Task: estimate the optB88-vdW result for hafnium tungstate in No. 164 (biaxial ε∥ = +1.6%, (0001) plane) (remark: doubtful: it relaxed to a cell whose proportions differ from the given one's by over 8%).
Answer: lowest optical phonon frequency at Γ (imaginary shown as negative) 61.28 cm⁻¹

Q: What does LDA give for H2HgNCl in Pmma (-1% uniaxial strain along [010])?
A: The lowest optical phonon frequency at Γ (imaginary shown as negative) is 44.94 cm⁻¹.

Q: What does PBEsol give for SrPdAl3 in No. 107?
A: The lowest optical phonon frequency at Γ (imaginary shown as negative) is 102.9 cm⁻¹.

Task: estimate the PBEsol result for MgCd5Se4Te2 in No. 156.
Answer: lowest optical phonon frequency at Γ (imaginary shown as negative) 18.90 cm⁻¹

Task: estimate the SevenNet-0 (machine-learned potential) result for MnC4 in No. 58 (same cell size and shape as MnB4).
Answer: lowest optical phonon frequency at Γ (imaginary shown as negative) -498.5 cm⁻¹

Task: estimate the SevenNet-l3i5+D3(BJ) (machine-learned potential) result for Ba4PBiO in I4mm (+1.5% shear strain between [100] and [001]).
Answer: lowest optical phonon frequency at Γ (imaginary shown as negative) 32.83 cm⁻¹

Q: What does PET-MAD-S 1.6 (machine-learned potential) give for BaPd2As2 in No. 123?
A: The lowest optical phonon frequency at Γ (imaginary shown as negative) is 82.03 cm⁻¹.

Task: estimate the PBEsol result for ordered Al1.5Ga0.5NAs in No. 38.
Answer: lowest optical phonon frequency at Γ (imaginary shown as negative) 69.55 cm⁻¹

Task: estimate the PET-OMat-S (machine-learned potential) result for B11 TiAu (+2.4% axial strain in the [001] direction).
Answer: lowest optical phonon frequency at Γ (imaginary shown as negative) 90.83 cm⁻¹

Q: What does LDA give for TiFeIrZn in No. 216?
A: The lowest optical phonon frequency at Γ (imaginary shown as negative) is 181.3 cm⁻¹.

Task: estimate the PBEsol result for WCoCu in No. 44 (same cell size and shape as WCoPt).
Answer: lowest optical phonon frequency at Γ (imaginary shown as negative) 112.9 cm⁻¹

Q: What does MACE-MPA-0 (machine-learned potential) give for SrCu2Al9 in No. 191?
A: The lowest optical phonon frequency at Γ (imaginary shown as negative) is -43.74 cm⁻¹.

Q: What does PBEsol give for Hf3ZrSn2 in P-4m2?
A: The lowest optical phonon frequency at Γ (imaginary shown as negative) is 60.90 cm⁻¹.

Q: What does rVV10 give for Ti3S5Se in No. 156?
A: The lowest optical phonon frequency at Γ (imaginary shown as negative) is 22.35 cm⁻¹.

Task: estimate the SevenNet-l3i5 (machine-learned potential) result for Nb6C2ON3 in Cm (-1.2% biaxial strain in the (001) plane).
Answer: lowest optical phonon frequency at Γ (imaginary shown as negative) 127.6 cm⁻¹

Task: estimate the PET-OMat-S (machine-learned potential) result for LaRu2P2 in No. 139.
Answer: lowest optical phonon frequency at Γ (imaginary shown as negative) 80.66 cm⁻¹

Experiment gives MoTe2 (P63/mmc) at ambient pressure a thermal conductivity of 19 W/(m K) (single crystal, in the basal plane, 300 K, beam-offset TDTR) and a thermal conductivity of 2.5 W/(m K) (single crystal, along c, 300 K, TDTR).
Q: What does rev-vdW-DF2 give for hexagonal molybdenum(IV) telluride (pressure: 1 GPa)?
A: The lowest optical phonon frequency at Γ (imaginary shown as negative) is 28.20 cm⁻¹, the mean κ_lat (T = 300 K) is 15.93 W/(m·K), the κ_lat ⊥ c at room temperature is 22.06 W/(m·K), the lattice thermal conductivity κL along c at room temperature is 3.649 W/(m·K) and the mean phonon thermal conductivity κph at room temperature, excluding phonon-isotope scattering is 16.97 W/(m·K).

Task: estimate the MACE-MPA-0 (machine-learned potential) result for Pd2Ga3 in No. 164 (same cell size and shape as Pd2Al3).
Answer: lowest optical phonon frequency at Γ (imaginary shown as negative) 89.01 cm⁻¹

In experiments on unstrained MgSiO3 (Pbca), the electronic permittivity is 2.66 (along c, 60 K, polarised infrared reflectance). In experiments on unstrained MgSiO3 (clinoenstatite), the refractive index is 1.66 (at 589 nm, single listed index).
Task: estimate the r2SCAN+D4 result for MgSiO3 post-perovskite in Cmcm (+2% uniaxial strain along [010], other dimensions held).
Answer: lowest optical phonon frequency at Γ (imaginary shown as negative) 189.4 cm⁻¹, orientationally averaged electronic relative permittivity εr,∞ 3.187 and static refractive index n(0) averaged over directions 1.785

Q: What does Tersoff (force field) give for wurtzite gallium monoarsenide in No. 186 ((11-20)-plane biaxial strain: +3%, cell clamped out of plane)?
A: The lowest optical phonon frequency at Γ (imaginary shown as negative) is 91.97 cm⁻¹.

Task: estimate the vdW-DF-cx result for Ca2Pb3Bi2O2 in No. 115.
Answer: lowest optical phonon frequency at Γ (imaginary shown as negative) 34.02 cm⁻¹

Q: What does PBEsol give for CaSnP2 in No. 122?
A: The lowest optical phonon frequency at Γ (imaginary shown as negative) is 68.68 cm⁻¹.

Q: What does rVV10 give for MoWSe2Te2 in P3m1?
A: The lowest optical phonon frequency at Γ (imaginary shown as negative) is 21.70 cm⁻¹.

Q: What does HISS give for LiCd2InS4 in No. 121?
A: The lowest optical phonon frequency at Γ (imaginary shown as negative) is 70.73 cm⁻¹.